NiRu (10-10) (space group R-3m, No. 166), t_film = 5.3 Å by r²SCAN → E_vac − E_F 4.73 eV
graphite (C) (space group P63/mmc), sheet, 3 layers by LDA → E_vac − E_F 4.51 eV; vs expt.: C (graphene, P63/mmc): work function 4.34 eV (monolayer, film)
AuPd (110) (space group P4/nmm, No. 129), t_film = 8.1 Å by PBE → E_vac − E_F 5.22 eV
Al₁₂Ta, (001) film, t ≈ 8 Å, outermost Al atoms replaced with Ag by HSE06 (remark: doubtful: this k-mesh is coarse for a metal) → E_vac − E_F 4.38 eV
ordered In₀.₅Ga₀.₅O, substitutional Cd impurity at the In site in a sheet, 25% Cd doping by HSE06 (remark: doubtful) → E_vac − E_F 4.05 eV
Sb2Te3, Si substituting for Sb in a sheet, 25% Si by PBE (remark: doubtful) → E_vac − E_F 4.82 eV
ordered NbAs₀.₅P₀.₅ (010) (space group Imm2, No. 44), t_film = 6.9 Å by PBEsol → E_vac − E_F 4.76 eV
VTi₂Zr₃C₆ (010) (space group C2/m, No. 12), t_film = 9.6 Å by r²SCAN → E_vac − E_F 3.11 eV
TiSi (titanium monosilicide) (space group Cmmm, No. 65), (100)-oriented surface, t_film = 3.6 Å by PBEsol → E_vac − E_F 3.79 eV
Sn₄CuAu₃ (100) (space group C2/m, No. 12), t_film = 16.2 Å by PBEsol → E_vac − E_F 4.60 eV
HfTiMo2Si4 (space group C2/m), (100) surface, 18.8 Å film by PBEsol → E_vac − E_F 4.02 eV
NiFeB (010) (space group Ima2, No. 46), t_film = 5.0 Å by r²SCAN → E_vac − E_F 3.83 eV